Crystal & Symmetry & System & Method & Remark & Result & experiment \\
\hline
rhombohedral HgPb$_{4}$SeTe$_{4}$ & R3m & - & DFT-PBE & - & formation energy -0.33 eV per atom & - \\
rhombohedral ordered Zr$_{0.4}$Ti$_{0.6}$N & R$\bar{3}$m & at 1.5 gigapascals & DFT-PBE & - & density of states within about 0.2 eV of the Fermi level 0.391 states/eV per atom & - \\
orthorhombic CrTaN$_{2}$ & Pmm2 & - & DFT-PBE & - & volume 9.6 Å³ per atom & - \\
InP & - & - & r²SCAN+rVV10 & - & shear modulus (Hill average) 34.25 GPa; Young's modulus (Hill average) 88.26 GPa; elastic constant C11 98.58 GPa; elastic constant C12 54.93 GPa; elastic constant C44 46.34 GPa & shear modulus 34.3 GPa (isotropic average of measured elastic constants), Young's modulus 89 GPa, C11 102.2 GPa (zinc blende, 300 K), C12 56.1 GPa, C44 46 GPa \\
SbGaNAs & Pmm2 & - & DFT-PBE & - & formation energy 0.24 eV per atom & - \\
monoclinic Ga$_{2}$O$_{3}$ & - & +1.5% (010) biaxial strain, out-of-plane dimension fixed & DFT-PBEsol & - & calculated smallest direct gap 2.021 eV & unstrained Ga2O3 (β, C2/m): smallest direct gap 4.9 eV (ARPES) \\
Si3GeSn2 & Cm & - & DFT-PBE & - & formation energy 0.12 eV per atom & - \\
rhombohedral CrTiCN & R3m & - & DFT (LDA) & not the ground state & density of states within about 0.2 eV of the Fermi level 0.738 states/eV per atom; mean Fermi velocity 2.059 10⁵ m/s; spin polarisation near the Fermi level 36.27 %; largest spin moment on one atom 0.528 μB & - \\
cubic antiperovskite ZnNi$_{3}$N & - & - & BLYP & without LO-TO splitting & highest zone-center phonon 575 cm⁻¹ & - \\
trigonal NbHf$_{2}$Sr$_{3}$O$_{9}$ & P$\bar{3}$m1 & - & DFT-PBEsol & - & density of states within about 0.4 eV of the Fermi level 0.197 states/eV per atom & - \\
ZnTe & - & - & DFT (LDA) & without LO-TO splitting & highest zone-center phonon 194 cm⁻¹ & highest zone-centre phonon 177 cm⁻¹ (zinc blende, single crystal, 300 K, off-resonance Raman) \\
CaCO3 & Pnma & - & DFT (r2SCAN) & - & volume 12.5 Å³ per atom & volume 11.36 Å³/atom (diffraction) \\
orthorhombic Ge$_{3}$HfTi$_{2}$O$_{9}$ & Cmmm & at 2 gigapascals & DFT (LDA) & - & lattice constant a 5.535 Å; lattice constant b 16.75 Å; lattice constant c 3.865 Å; density 5.894 g/cm³; mean distance to the nearest neighbour 1.946 Å; mean distance from the Ge site to its 12 nearest neighbours 2.757 Å & - \\
orthorhombic VHfCo$_{4}$Si$_{4}$ & Cmmm & - & RPBE & doubtful & volume 13.4 Å³ per atom & - \\
rhombohedral Ag$_{2}$SeP & R$\bar{3}$m & at 2.5 gigapascals & DFT-PBEsol & - & calculated band gap 0.00 eV & - \\
tetragonal FeZr$_{2}$ & I4/mcm & +1% uniaxial strain parallel to [100] & DFT-PBEsol & - & lowest optical phonon at the zone centre (negative if imaginary) 71.99 cm⁻¹ & - \\
tetragonal Pd$_{3}$Nb$_{4}$P$_{8}$ & P$\bar{4}$m2 & at 9 gigapascals & DFT-PBE & - & lattice constant a 3.538 Å; lattice constant c 17.55 Å; density 7.098 g/cm³; mean distance to the nearest neighbour 2.477 Å; shortest distance from P to its first shell of neighbours 2.348 Å; longest distance from P to its first shell of neighbours 2.658 Å & - \\
ScAlO3 & R-3 & - & DFT (LDA) & without LO-TO splitting & highest zone-center phonon 706 cm⁻¹ & - \\
CsLuHf2O6 & Pmm2 & - & MACE-MPA-0 (machine-learned potential) & - & volume 15.4 Å³ per atom & - \\
body-centered cubic V & - & - & PET-OMAD-S (machine-learned potential) & - & elastic constant C11 214.2 GPa; elastic constant C12 136.2 GPa; elastic constant C44 -5.29 GPa & C11 228 GPa (cubic, single crystal, 293 K), C12 119 GPa (cubic, single crystal, 293 K), C44 43.15 GPa (single crystal, 298 K) \\
orthorhombic FeCo & Amm2 & - & DFT (r2SCAN) & - & calculated band gap 0.00 eV & FeCo (phase not stated): band gap 0 eV (metallic, no gap) \\
LaTiO2S & P4/mmm & - & r²SCAN+rVV10 & doubtful: it includes the strain energy of another functional's geometry & formation energy -2.88 eV per atom & - \\
rhombohedral SnSi$_{5}$C$_{6}$ & R3 & +1.6% (0001) biaxial strain, out-of-plane dimension fixed & GFN1-xTB (tight binding) & - & hole mass (harmonic mean over directions) 0.925 m_e; energy relative to the unstrained cell 8.745 meV/atom; mean in-plane stress, positive in tension 7.301 GPa & - \\
wurtzite MgO & - & +3% shear deformation between [11$\bar{2}$0] and [1$\bar{1}$00] & PW91 & - & calculated smallest direct gap 3.522 eV & unstrained MgO (NaCl type, Fm-3m): band gap 8.0 eV \\